Computed values

- Fe3Ge5Se2Te6 [Cm]: DFT (PBEsol) ρ_calc 6.775 g/cm^3, mean nearest-neighbour (NN) spacing 2.647 Å, unit-cell edge length a 6.900 Å, b-axis length 3.982 Å, c-axis length 25.95 Å, β (conventional cell) 90.09 degrees
- InGaAl2P2SbAs [Cm]: GFN1-xTB (tight binding) V/N 23.0 Å³ per atom
- F4 Sr1 Zn1 [I41/a], +1.5% (100) biaxial strain: DFT (r2SCAN) V/N 14.6 Å³ per atom [expt.: unstrained F4 Sr1 Zn1 (I41/a): volume = 14.42 Å³/atom (diffraction)]
- Co2 In1 Ni2 U1 [C2221]: hybrid DFT (HSE06) (remark: doubtful: it includes the strain energy of another functional's geometry) energy relative to the ordered Imm2 structure -11.28 meV/atom
- Cu2ZnGeS4 (CZGeS) [Pmn21], P = 12 GPa: Hartree-Fock strong-absorption onset (α = 10 μm⁻¹) 9.894 eV, R(589 nm) 10.81 %, real part of the complex refractive index at 589 nm 1.980, optical constant k at λ = 589 nm 0.000, real part of the complex refractive index at 193 nm 2.139, optical constant k at λ = 193 nm 0.000 [expt.: Cu2ZnGeS4 (I-4) at ambient pressure: refractive index = 2.65 (at 886 nm, variable-angle spectroscopic ellipsometry)]
- CaAu4In2 [I4/mmm]: hybrid DFT (HSE06) electronic DOS in a window of about ±0.2 eV centered on the Fermi energy 0.250 states/eV per atom
- Br1 I2 Na3 [Imm2]: DFT (PBEsol) min. optical phonon freq. at Γ (imag. as negative) 26.35 cm⁻¹, mean electronic dielectric constant ε∞ 2.579, orientationally averaged refractive index in the long-wavelength limit 1.606
- C1 Cl1 N1 [R3m]: r2SCAN+D3(BJ) bulk modulus 10 GPa
- Cu2 Ge1 S4 Sr1 [P3221], under uniaxial strain of +3% in the [11-20] direction: hybrid DFT (HSE06) calculated direct gap Eg,dir 2.473 eV
- Hf2Rh3 [I4/mmm]: DFT (r2SCAN) (remark: doubtful: it includes the strain energy of another functional's geometry) formation enthalpy -0.85 eV per atom
- C2 Mo2 N4 Nb3 V1 [Cm]: DFT (r2SCAN) mean distance d_avg of the 6 nearest atoms from the V site 2.135 Å
- Br1 Cl1 F1 H3 Pb1 [Pnma]: rVV10 (remark: without LO-TO splitting) ω_max(Γ) 1823 cm⁻¹
- KAlSiO4 [I-4], -1.5% biaxial strain in the (001) plane: hybrid DFT (HSE06) strong-absorption onset (α = 10 μm⁻¹) 8.491 eV, R(589 nm) 3.703 %, real part of the complex refractive index at 589 nm 1.476, optical constant k at λ = 589 nm 0.000, real part of the complex refractive index at 193 nm 1.583, optical constant k at λ = 193 nm 0.000 [expt.: unstrained KAlSiO4 (kalsilite, P63): refractive index = 1.542 (at 589 nm)]
- Ag3 In1 Se2 [R32], using the Ag3AuSe2 cell parameters: DFT (r2SCAN) electronic DOS in a window of about ±0.2 eV centered on the Fermi energy 0.590 states/eV per atom
- Na1 S2 V1 [R3m], under uniaxial strain of -1% in the [11-20] direction: SevenNet-0 (machine-learned potential) (remark: not the ground state) E(ε) − E(0) 0.278 meV/atom, applied uniaxial stress (σ > 0 for tension) -0.485 GPa
- N3Cl (chlorine azide) [Cmc21], P = 4 GPa: DD-r2SCANH calculated energy band gap 4.82 eV
- Ga5 Ru1 U1 [P4/mmm], [110], [001] shear strain component = +2.4%: hybrid DFT (HSE06) (remark: not the ground state) electronic DOS in a window of about ±0.2 eV centered on the Fermi energy 0.320 states/eV per atom, spin polarization P close to the Fermi level -17.77 %, largest local magnetic moment (spin contribution) 1.843 Bohr magnetons
- SnSe (stannous selenide) [P21/m]: SOGGA directional harmonic mean hole mass ⟨1/mh*⟩⁻¹ 0.162 m_0 [expt.: SnSe (orthorhombic, distorted NaCl, Pnma): hole mass = 0.15 m_e]
- Co6 Mn1 Ti1 [P4/mmm], biaxially strained by +1.5% in the (001) plane, cell otherwise fixed: DFT (PBEsol) (remark: doubtful) mean nearest-neighbour (NN) spacing 2.437 Å, smallest first-neighbour distance of cobalt 2.420 Å, longest Co–X distance (X = first-shell neighbor) 2.539 Å
- Al5 Co1 Cu3 Ni1 [Cm]: DFT (LDA) calculated energy band gap 0.00 eV
- Ba3 Mg4 Sb6 Zn2 [P31m], under uniaxial strain of -2.4% in the [11-20] direction: hybrid DFT (HSE06) calculated direct gap Eg,dir 1.221 eV, directional harmonic mean hole mass ⟨1/mh*⟩⁻¹ 0.213 m_0, E(ε) − E(0) 3.742 meV/atom, applied uniaxial stress (σ > 0 for tension) -1.561 GPa
- Au2 Mg2 Pb2 Sr1 [R-3m]: DFT (LDA) electronic DOS in a window of about ±0.2 eV centered on the Fermi energy 0.307 states/eV per atom
- Hf2 Mn3 Ru1 [R-3m]: DFT (LDA) electronic DOS in a window of about ±0.2 eV centered on the Fermi energy 1.406 states/eV per atom, spin polarization P close to the Fermi level 1.40 %, largest local magnetic moment (spin contribution) 0.106 Bohr magnetons
- Ba2TiSnO6 [P4/mmm], on the lattice of Ba2ZrSnO6: PBE0 calculated direct gap Eg,dir 3.749 eV